Task: estimate the HSE06 result for tetragonal Cl4 I2 K2 Zr1 (space group I4/mmm).
Answer: theoretical minimum vertical gap between the valence and conduction bands 3.64 eV, theoretical SOC-corrected band gap 3.40 eV and theoretical direct gap E_g,dir with spin-orbit coupling included 3.40 eV

Task: estimate the HSE06 result for SrS2 (space group C2/c).
Answer: theoretical minimum vertical gap between the valence and conduction bands 2.51 eV and theoretical SOC-corrected band gap 2.48 eV
In experiments on SrS2 (C2/c), the band gap is 2.47 eV (nanostructure, diffuse reflectance).

Q: What does HSE06 give for RbSb(CO3)2 (space group C2/c)?
A: The theoretical minimum vertical gap between the valence and conduction bands is 5.88 eV, the theoretical SOC-corrected band gap is 5.72 eV and the theoretical direct gap E_g,dir with spin-orbit coupling included is 5.81 eV.

Task: estimate the HSE06 result for ZnV2O6 (space group C2/c).
Answer: theoretical minimum vertical gap between the valence and conduction bands 3.66 eV and theoretical SOC-corrected band gap 3.62 eV
Experimentally, ZnV2O6 (C2/m) has a smallest direct gap of 2.6 eV (powder, diffuse reflectance) and a band gap of 2.09 eV (powder, diffuse reflectance).

Q: What does HSE06 give for hexagonal sodium tantalum niobium telluride Na₂TaNbTe₄ (space group P6̄m2)?
A: The theoretical minimum vertical gap between the valence and conduction bands is 1.00 eV, the theoretical SOC-corrected band gap is 0.49 eV and the theoretical direct gap E_g,dir with spin-orbit coupling included is 0.72 eV.

Q: What does r2SCAN give for trigonal As2 O8 Sn1 Sr1 (space group P3̄)?
A: The theoretical minimum vertical gap between the valence and conduction bands is 3.65 eV and the theoretical SOC-corrected band gap is 3.45 eV.

Q: What does HSE06 give for triclinic C₂₈H₃₀N₄O₄ (space group P1̄)?
A: The theoretical minimum vertical gap between the valence and conduction bands is 3.54 eV and the theoretical SOC-corrected band gap is 3.54 eV.

Task: estimate the HSE06 result for monoclinic barium indium protactinium bromide BaIn₂PaBr₈ (space group P2/m).
Answer: theoretical minimum vertical gap between the valence and conduction bands 2.99 eV

Task: estimate the HSE06 result for monoclinic Dy1 I3 O9 (space group P2₁/c) (remark: 4f levels left out).
Answer: theoretical minimum vertical gap between the valence and conduction bands 4.96 eV, theoretical SOC-corrected band gap 4.86 eV and theoretical direct gap E_g,dir with spin-orbit coupling included 4.92 eV

Task: estimate the r2SCAN+U result for triclinic MgV₆O₁₄(OH)₂·2H₂O (space group P1).
Answer: theoretical minimum vertical gap between the valence and conduction bands 1.33 eV

Task: estimate the HSE06 result for orthorhombic rubidium palladium telluride Rb₂PdTe₂ (space group Immm).
Answer: theoretical minimum vertical gap between the valence and conduction bands 2.05 eV, theoretical SOC-corrected band gap 0.97 eV and theoretical direct gap E_g,dir with spin-orbit coupling included 1.96 eV

Q: What does r2SCAN give for orthorhombic O4 Sb1 Ta1 (space group Cmc2₁)?
A: The theoretical minimum vertical gap between the valence and conduction bands is 3.32 eV and the theoretical SOC-corrected band gap is 3.01 eV.
As measured, O4 Sb1 Ta1 (phase not stated) has a band gap of 3.7 eV (powder). As measured, O4 Sb1 Ta1 (Pna21) has a band gap of 3.7 eV (powder, diffuse reflectance).